{"compound": "SrGe2I6", "space_group": "No. 12", "method": "HSE06", "calculated smallest direct gap [eV]": 3.085}
{"compound": "MgRhPdZn", "space_group": "No. 216", "method": "r²SCAN", "density of states within about 0.2 eV of the Fermi level [states/eV per atom]": 0.294, "mean Fermi velocity [10⁵ m/s]": 6.938, "Drude plasma energy (mean over directions) [eV]": 5.524, "resistivity times mean free path, ρλ (mean over directions) [10⁻¹⁶ Ω m²]": 14.03}
{"compound": "PtAl3", "space_group": "P-3m1", "method": "revTPSS", "density of states within about 0.2 eV of the Fermi level [states/eV per atom]": 0.354, "mean Fermi velocity [10⁵ m/s]": 7.183}
{"compound": "Sr2FeO2F2", "space_group": "I4/mmm", "system": "-1.2% uniaxial strain along [110]", "method": "r²SCAN", "mean transverse strain [%]": 0.281}
{"compound": "Sc2Ni2Ga", "space_group": "No. 71", "system": "keeping the Sc2Ni2Si lattice", "method": "vdW-DF2", "remark": "doubtful: the average over energy may be far from the value at the Fermi level itself, and can even change the other way", "density of states within about 0.2 eV of the Fermi level [states/eV per atom]": 0.896}
{"compound": "Sc5YO9", "space_group": "No. 156", "method": "GW (G0W0 from PBEsol)", "calculated band gap [eV]": 5.30}
{"compound": "Cs2Ti2O5", "space_group": "No. 12", "method": "r²SCAN+D3(BJ)", "remark": "doubtful", "electron effective mass [m_e]": 3.51}
{"compound": "LaYMn2Os2P4", "space_group": "No. 21", "method": "HSE06", "volume [Å³/atom]": 15.7}
{"compound": "BiAlPAs", "space_group": "No. 160", "method": "r²SCAN+D3(BJ)-ATM", "volume [Å³/atom]": 27.1}
{"compound": "Sc4Co", "space_group": "No. 2", "method": "HSE06", "calculated band gap [eV]": 0.00}
{"compound": "YIn3GaN5", "space_group": "R3m", "system": "on the lattice of ScIn3GaN5", "method": "evGW0@r²SCAN", "calculated smallest direct gap [eV]": 1.042}
{"compound": "BaSrHfS4", "space_group": "P21/m", "method": "LDA", "remark": "doubtful: it includes the strain energy of another functional's geometry", "formation energy [eV/atom]": -1.94}
{"compound": "Ca2CdZnTe2Se2", "space_group": "No. 25", "method": "r²SCAN+SOC", "volume [Å³/atom]": 33.7}
{"compound": "Lu2Si2O7", "space_group": "C2/m", "system": "-1.5% biaxial strain in the (100) plane", "method": "r²SCAN", "longest distance from Si to its first shell of neighbours [Å]": 1.629, "strain normal to the (100) plane [%]": 1.247}
{"compound": "Ba2Zn3CdO6", "space_group": "No. 5", "method": "r²SCAN", "density [g/cm³]": 6.705, "mean distance to the nearest neighbour [Å]": 2.143, "lattice constant a [Å]": 5.633, "lattice constant b [Å]": 10.80, "lattice constant c [Å]": 5.656, "β of the conventional cell [°]": 102.1}
{"compound": "W6B3C", "space_group": "No. 38", "method": "PBEsol", "density of states within about 0.2 eV of the Fermi level [states/eV per atom]": 0.489, "shear modulus (Hill average) [GPa]": 133.2, "Young's modulus (Hill average) [GPa]": 354.2, "Poisson's ratio (Hill average)": 0.329, "longitudinal speed of sound in a polycrystal [km/s]": 5.573, "transverse speed of sound in a polycrystal [km/s]": 2.812}
{"compound": "TaNbN", "space_group": "P31m", "method": "PBEsol+DMFT", "largest lasting moment of a d shell in the paramagnet [μB]": 0.084, "largest instantaneous moment of a d shell [μB]": 1.674, "mass enhancement of the quasiparticles": 1.051}
{"compound": "GaAl2P2Sb", "space_group": "No. 119", "method": "HSE06", "calculated band gap [eV]": 1.63}
{"compound": "MoS2", "space_group": "No. 187", "method": "LDA", "volume [Å³/atom]": 18.9, "observed": "MoS2 (R3m): volume 17.61 Å³/atom (diffraction)"}
{"compound": "SnSi3", "space_group": "No. 156", "system": "-2% axial strain in the [0001] direction", "method": "GW (G0W0 from r²SCAN)", "remark": "doubtful", "calculated band gap [eV]": 0.53}
{"compound": "CsScCdBr6", "space_group": "No. 149", "method": "LDA", "calculated band gap [eV]": 2.87}
{"compound": "Ba2InO3Br", "space_group": "P4/nmm", "method": "PBEsol+D3(BJ)", "calculated smallest direct gap [eV]": 2.236}
{"compound": "Ge2STe3", "space_group": "No. 8", "method": "HISS", "calculated band gap [eV]": 0.88}
{"compound": "BaZnSn", "space_group": "No. 63", "method": "HSE06", "calculated band gap [eV]": 0.00}
{"compound": "GaNbO4", "space_group": "F-43m", "method": "optB88-vdW", "shear modulus (Hill average) [GPa]": 13.75, "Young's modulus (Hill average) [GPa]": 39.14, "elastic constant C11 [GPa]": 97.14, "elastic constant C12 [GPa]": 79.80, "elastic constant C44 [GPa]": 18.72}
{"compound": "YAuInGa4", "space_group": "No. 123", "method": "PBEsol", "bulk modulus [GPa]": 79}
{"compound": "Pb2SnZnS4", "space_group": "No. 6", "method": "r²SCAN", "lowest optical phonon at the zone centre (negative if imaginary) [cm⁻¹]": 16.73, "mean electronic relative permittivity": 7.137, "long-wavelength refractive index (mean over directions)": 2.672}
{"compound": "chalcopyrite CuAlSe2", "method": "rev-vdW-DF2", "remark": "doubtful: it includes the strain energy of another functional's geometry", "formation energy [eV/atom]": -0.63}
{"compound": "CaHfSiO5", "space_group": "No. 15", "method": "PBEsol", "formation energy [eV/atom]": -3.26}
{"compound": "ZnInF5", "space_group": "No. 15", "method": "MGGAC", "remark": "doubtful", "hole mass (harmonic mean over directions) [m_e]": 2.053}
{"compound": "Ag2InGaSeTe3", "space_group": "No. 1", "system": "pressurized to 2 GPa", "method": "HISS+SOC", "calculated band gap [eV]": 1.41}
{"compound": "Mg6HfO8", "space_group": "No. 225", "method": "PBEsol", "static dielectric constant": 12.3}